First-principles data

Within PET-OMat-S (machine-learned potential), trigonal ZrRb₂F₆ in P3̄m1 is found to have a volume of 18.6 Å³ per atom. In experiments on it, the volume is 17.60 Å³/atom (diffraction).
tetragonal ordered CdSe₀.₅S₀.₅ in P4̄m2 was studied in r2SCAN+rVV10, where its volume equals 26.8 Å³ per atom.
monoclinic IrTi₂HfSi₄ in Pm (+1.2% equibiaxial strain in (001)) was studied in DFT (PBE), where its volume equals 15.3 Å³ per atom.
hexagonal Ni₃Ta₃Ge₂Si in P6̄ was studied in MACE-MPA-0 (machine-learned potential), where its volume equals 14.0 Å³ per atom.
monoclinic AlSc₅N₆ in C2/m was studied in DFT (PBE), where its volume equals 11.1 Å³ per atom.
Within DFT (PBE), orthorhombic CrW₃O₁₂ in Pmmm is found to have a volume of 13.6 Å³ per atom.
tetragonal ZnMn₂Ge₂O₇ in P4̄2₁m was studied in PBE+U, where its volume equals 13.3 Å³ per atom.
Within DFT (PBE), rhombohedral Co₆Nb₇ in R3̄m (+2% equibiaxial strain in (0001)) is found to have a volume of 14.6 Å³ per atom.
Within BLYP, rhombohedral LaOF is found to have a volume of 16.8 Å³ per atom. As measured, it has a volume of 15.96 Å³/atom (diffraction).
Ba4Hf3ZrS12 in P-1 was studied in DFT (PBEsol), where its volume equals 23.9 Å³ per atom.
monoclinic V₂NPO in P2/m was studied in DFT (PBE), where its volume equals 14.9 Å³ per atom.
Within rigid-ion Morse (force field), monoclinic TiSi₃O₈ in C2/m (+0.75% equibiaxial strain in (010)) is found to have a volume of 8.9 Å³ per atom.